Computed values

[optB88-vdW] W3MoC4 (space group Imm2), +1.5% uniaxial strain along [100]: density of states within about 0.2 eV of the Fermi level = 0.163 states/eV per atom
[MACE-MPA-0 (machine-learned potential)] famatinite Ga0.75Al0.25As, +3% uniaxial strain along [100], other dimensions held (remark: without LO-TO splitting): highest zone-center phonon = 314 cm⁻¹
[WC] MnPtNi6 (space group Fm-3m), +2.25% uniaxial strain along [001]: density of states within about 0.2 eV of the Fermi level = 1.216 states/eV per atom, largest spin moment on one atom = 3.368 μB
[LDA+SOC] γ-CuBr (space group F-43m): computed band gap = 0.33 eV; vs experiment: band gap 2.94 eV (cubic, 293 K)
[optB88-vdW] BiSbSeTe2 (space group R3m) (remark: doubtful: the gap is so narrow that the bands may be crossed or inverted): computed smallest direct gap = 0.105 eV
[vdW-DF-cx] ordered Mg0.5Zn0.5O (space group P4/mmm), +3% biaxial strain in the (001) plane: energy relative to the unstrained cell = 15.32 meV/atom, mean in-plane stress, positive in tension = 7.916 GPa
[PBEsol] ordered AlAs0.75Sb0.25 (space group Cm), +0.5% biaxial strain in the (010) plane: computed smallest direct gap = 0.843 eV
[SevenNet-0 (machine-learned potential)] ZrHf2N2 (space group R3m) (remark: without LO-TO splitting): highest zone-center phonon = 557 cm⁻¹
[SCAN] Pb2ZrHfO6 (space group I4mm): computed smallest direct gap = 2.932 eV
[PBEsol] SnSiO4 (space group R-3m): computed band gap = 2.77 eV
[PBE] TiSiO4 (space group Pmma), +0.75% biaxial strain in the (001) plane: volume = 20.9 Å³ per atom
[MACE-MPA-0 (machine-learned potential)] YAlO3 (space group R32), +1.2% uniaxial strain along [1-100]: volume = 11.8 Å³ per atom; vs experiment: unstrained YAlO3 (P63/mmc): volume 12.34 Å³/atom (diffraction)
[HSE06@PBE] Ge2Sn2S3Se (space group Pm) (remark: doubtful: the gap is so narrow that the bands may be crossed or inverted): computed smallest direct gap = 0.061 eV
[LDA] SiSSe (space group P3m1), on the lattice of GeSSe: bulk modulus = 34 GPa
[MACE-MPA-0+D3(BJ) (machine-learned potential)] GaAuCl4 (space group C2/m): lowest optical phonon at the zone centre (negative if imaginary) = -36.21 cm⁻¹
[r2SCAN] ZrGeSiO6 (space group P2) (remark: doubtful: it includes the strain energy of another functional's geometry): formation energy = -2.72 eV per atom
[MACE-MPA-0 (machine-learned potential)] MgZn5S5Te (space group P3m1): bulk modulus = 57 GPa
[AM05] LuBaNa3Se4 (space group P-43m), +1.5% uniaxial strain along [001]: computed smallest direct gap = 2.679 eV
[HSE06@PBE] Ga4NPAs2 (space group Fmm2): computed band gap = 0.97 eV
[PBEsol] K2BaS2 (space group P-3m1) (remark: without LO-TO splitting): highest zone-center phonon = 200 cm⁻¹
[r2SCAN] HfP2S6 (space group Fdd2), -0.5% biaxial strain in the (001) plane: longest distance from S to its first shell of neighbours = 2.031 Å, strain normal to the (001) plane = 0.194 %
[GW (G0W0@PBE)] Al4AsP3 (space group P-43m), +1.5% biaxial strain in the (111) plane, other dimensions held: computed smallest direct gap = 1.884 eV
[revPBE] CoFeB2 (space group Amm2), +4.5% shear strain between [001] and [100]: density of states within about 0.2 eV of the Fermi level = 0.611 states/eV per atom, mean Fermi velocity = 2.136 10⁵ m/s, spin polarisation near the Fermi level = -33.19 %, largest spin moment on one atom = 1.032 μB
[PBE+D3(BJ)] WMo3S8 (space group Imm2), +1.6% biaxial strain in the (010) plane: hole mass (harmonic mean over directions) = 0.636 m_e, energy relative to the unstrained cell = 7.350 meV/atom, mean in-plane stress, positive in tension = 4.348 GPa
[PET-MAD-S 1.6+D3(BJ) (machine-learned potential)] HfNF (space group F-43m): volume = 11.2 Å³ per atom
[PBE] InAlAg2Te4 (space group I-4), -0.8% biaxial strain in the (001) plane: volume = 32.8 Å³ per atom
[PET-MAD-S 1.6 (machine-learned potential)] ordered Hf0.5Zr0.5 (space group P-6m2), +1% biaxial strain in the (0001) plane: energy relative to the unstrained cell = 2.892 meV/atom, mean in-plane stress, positive in tension = 1.963 GPa
[PBEsol] SnTlPb2Ti12 (space group P-6m2) (remark: without LO-TO splitting): highest zone-center phonon = 265 cm⁻¹
[MACE-MPA-0 (machine-learned potential)] ScInAg2O4 (space group P-3m1): lowest optical phonon at the zone centre (negative if imaginary) = 34.00 cm⁻¹
[LDA] Th2Zn17-type Co17Th2: density of states within about 0.4 eV of the Fermi level = 1.385 states/eV per atom, spin polarisation near the Fermi level = -47.25 %, largest spin moment on one atom = 1.483 μB
[PBE+D3(BJ)] ordered Cd0.5Zn0.5Se (space group P3m1): electron effective mass = 0.07 electron masses
[PET-OMAD-S (machine-learned potential)] Sc2InN3 (space group P-3m1): volume = 11.6 Å³ per atom